Simulation summary

HZO (space group I41/a, #88), +1.5% biaxial strain in the (001) plane by DFT (PBEsol) -> lowest optical phonon at the zone centre (negative if imaginary) 61.09 cm⁻¹, mean electronic relative permittivity 5.386, long-wavelength refractive index (mean over directions) 2.321, birefringence (extraordinary less ordinary index) -0.152
BiSbSe2Te, 2D form by DFT (PBE) -> mean in-plane Young's modulus of the sheet 55.22 N/m
lutetium pyrosilicate (space group C2/m, #12), +2.4% uniaxial strain along [100], other dimensions held by DFT (PBEsol) -> lowest optical phonon at the zone centre (negative if imaginary) 87.95 cm⁻¹, mean electronic relative permittivity 3.317, long-wavelength refractive index (mean over directions) 1.821; vs expt.: Lu2Si2O7 (C2/m): refractive index 1.74 (Ce-doped)
FeCoSb2O8 (space group Imm2, #44) by PBE+U -> formation energy -1.73 eV per atom
CeMo2CSi2 (space group P4/mmm, #123), +1% biaxial strain in the (110) plane by DFT (r2SCAN) -> calculated band gap 0.00 eV; vs expt.: unstrained CeMo2CSi2 (P4/mmm): band gap 0 eV (a metal, no gap)
PbGe2SnTe5 (space group P3m1), P3m1 order with 10% unlike pairs by DFT (PBE) -> density of states within about 0.4 eV of the Fermi level 0.522 states/eV per atom
BaSnGe3O9 (space group P-6c2, #188), +3.6% biaxial strain in the (10-10) plane, other dimensions held by DFT (PBEsol) -> mean distance to the nearest neighbour 1.869 Å, shortest distance from Ba to its first shell of neighbours 2.857 Å, longest distance from Ba to its first shell of neighbours 2.923 Å
zirconium titanium silicide ZrTiSi2 (space group P21/m, #11) by MACE-MPA-0 (machine-learned potential) -> bulk modulus 150 GPa
monoclinic zirconium dioxide (space group P21/c, #14), -4.5% biaxial strain in the (001) plane, other dimensions held by DFT (PBEsol) -> energy relative to the unstrained cell 82.51 meV/atom, mean in-plane stress, positive in tension -26.83 GPa
B2 CdAg by DFT (PBEsol) (remark: doubtful) -> volume 18.2 Å³ per atom; vs expt.: volume 18.46 Å³/atom (diffraction)
CrNbCN (space group R3m, #160) by DFT (PBE) -> volume 10.1 Å³ per atom
In2TeSe (space group R3m) by PBE+D3(BJ) -> lattice constant a 4.191 Å, lattice constant c 25.45 Å, density 5.613 g/cm³, mean distance to the nearest neighbour 2.756 Å
tungsten ditelluride, 2D form by r²SCAN+rVV10 -> electron affinity 3.72 eV
YAP (yttrium orthoaluminate), -1% uniaxial strain along [001] by DFT (PBEsol) -> hole mass (harmonic mean over directions) 1.003 m_e, energy relative to the unstrained cell 0.971 meV/atom, uniaxial stress, positive in tension -2.870 GPa
Sn2GePb5 (space group Pmm2, #25) by DFT (PBE) -> volume 39.6 Å³ per atom
Ga5AlPAs5 (space group Pm) by DFT (PBE) -> lattice constant a 6.984 Å, lattice constant b 4.038 Å, lattice constant c 9.880 Å, density 4.655 g/cm³, mean distance to the nearest neighbour 2.454 Å, β of the conventional cell 90.07 °
Ga4AlP5 (space group I-4m2) by PET-MAD-S 1.6 (machine-learned potential) -> shear modulus (Hill average) 48.96 GPa, Young's modulus (Hill average) 121.6 GPa, elastic constant C11 153.3 GPa, elastic constant C12 25.78 GPa, elastic constant C13 56.55 GPa, elastic constant C33 123.3 GPa
barium strontium ruthenium oxide BaSrRu2O6 (space group Fm-3m, #225) by SevenNet-0 (machine-learned potential) (remark: without LO-TO splitting) -> highest zone-center phonon 572 cm⁻¹
zinc tantalum oxide Zn2Ta2O7 (space group Fd-3m, #227) by MACE-MPA-0 (machine-learned potential) -> volume 12.5 Å³ per atom
Sc4AlN5 (space group I4/mmm) by DFT (PBE) -> formation energy -1.70 eV per atom
intermetallic Mo4PtNi3 (space group P4/mmm, #123) by DFT (PBEsol) -> density of states within about 0.2 eV of the Fermi level 0.890 states/eV per atom
thallium bismuth sulfide (space group R-3m, #166), at 1 GPa by DFT (r2SCAN) (remark: doubtful) -> calculated band gap 0.65 eV; vs expt.: TlBiS2 (R-3m) at ambient pressure: band gap 0.4 eV
GeSi4C4Sn (space group P3m1, #156) by r²SCAN+rVV10 -> density of states within about 0.2 eV of the Fermi level 0.120 states/eV per atom
europium aluminum silicide EuAl2Si2 (space group P-3m1, #164), +1.5% uniaxial strain along [0001], other dimensions held by DFT (PBE) -> largest spin moment on one atom 6.509 μB, energy relative to the unstrained cell 1.240 meV/atom, uniaxial stress, positive in tension 1.410 GPa